Computed values

[r²SCAN and r²SCAN+rVV10] HoTe₂Tl in R3̄m, No. 166: low-frequency dielectric constant = 20.4
[r²SCAN] alpha-YSF in P4/nmm: low-frequency dielectric constant = 15.5
[r²SCAN] Ba2Si3O8 in P21/c: low-frequency dielectric constant = 8.3; vs experimental value: static permittivity 8.2 (polycrystal, 98.6% dense, Hakki-Coleman resonator)
[r²SCAN] wurtzite lithium chloride: low-frequency dielectric constant = 4.5; vs experimental value: LiCl (NaCl type, Fm-3m): static permittivity 11.05
[r²SCAN+U and HSE06] CaFe₃O₁₃P₃ in P2₁/m, No. 11: low-frequency dielectric constant = 10.2
[r²SCAN] La2O2(SeO3) in Pc: low-frequency dielectric constant = 15.3
[r²SCAN] Cl₃La₃O₆U in P6₃/m, No. 176: low-frequency dielectric constant = 21.1
[r²SCAN] calcium thiogallate (CaGa₂S₄) in Cccm, No. 66: low-frequency dielectric constant = 10.6; vs experimental value: CaGa2S4 (orthorhombic, Fddd): static permittivity 15
[r²SCAN+U and HSE06] Zn2FeTa2O8 in C2/c: low-frequency dielectric constant = 17.4
[r²SCAN] lithium zinc phosphate (LiZnPO₄) in Pna2₁, No. 33: low-frequency dielectric constant = 5.5
[r²SCAN and r²SCAN+rVV10] CaRbSb in P4/nmm, No. 129: low-frequency dielectric constant = 10.1
[r²SCAN+U and HSE06] Ba2CrNbO6 in Fm-3m: low-frequency dielectric constant = 24.7
[r²SCAN and r²SCAN+rVV10] Th(SO4)(TeO3) in P21/c: low-frequency dielectric constant = 12.2
[r²SCAN] B₂Ba₂ClHoO₆ in P2₁/m, No. 11: low-frequency dielectric constant = 11.1
[r²SCAN] Zn2TaN3 in Cmc21: low-frequency dielectric constant = 12.1
[r²SCAN and HSE06] Ba₃Cu₂O₅ in Immm, No. 71: low-frequency dielectric constant = 15.1
[r²SCAN+U and HSE06] CrGaO₄Zn in Imma, No. 74: low-frequency dielectric constant = 9.8
[r²SCAN] rhombohedral barium titanate: low-frequency dielectric constant = 38.9; vs experimental value: static permittivity 500 (trigonal perovskite, 173 to 203 K, approximate, below 100 MHz)
[r²SCAN] Ca3HfSi2O9 in P21/c: low-frequency dielectric constant = 11.1
[r²SCAN and r²SCAN+rVV10] MoS₈W₃ in P6̄m2, No. 187: low-frequency dielectric constant = 11.0
[r²SCAN] H₄MgNiSr in P2₁3, No. 198: low-frequency dielectric constant = 17.4
[r²SCAN and r²SCAN+rVV10] C₅H₅N₂NaO₄ in P1̄, No. 2: low-frequency dielectric constant = 4.8
[r²SCAN] Ba₂O₃Zn in C2/c, No. 15: low-frequency dielectric constant = 18.7
[r²SCAN] NNaO in P2₁/c, No. 14: low-frequency dielectric constant = 6.9